Computed values

Crystal, Symmetry, System, Theory, Cell volume per atom [Å³/atom], measured
Bi3PdRh4La2, P-4m2, -, PBEsol, 21.5, -
SiSn, P3m1, -, WC, 26.8, -
Sn4Pt, Ccce, "ε_[100] = +0.5%, uniaxial", PET-OMat-S (machine-learned potential), 24.9, unstrained Sn4Pt (Ccce): volume 23.39 Å³/atom (diffraction)
PdZrMg, P-62m, -, PBEsol, 18.5, -
Ca3Ga2O6, I4/mmm, -, LAK, 12.6, -
GeSi7, Cm, -0.8% biaxial strain in the (010) plane, r2SCAN, 20.2, -
MoFeGa, I4mm, -, PET-OMat-S (machine-learned potential), 13.4, -
CdLiI3, C2/m, "ε_[100] = +0.8%, uniaxial", r2SCAN+D3(BJ), 37.0, -
Cd2MgSSe2, Imm2, -, PBEsol, 26.2, -
AgAu8, I4/mmm, -, HSE06, 17.7, -
AlTaHf, P63/mmc, -, PBEsol, 17.9, -
Ni4Co15Fe, P4/mmm, -, PET-OMat-S (machine-learned potential), 10.9, -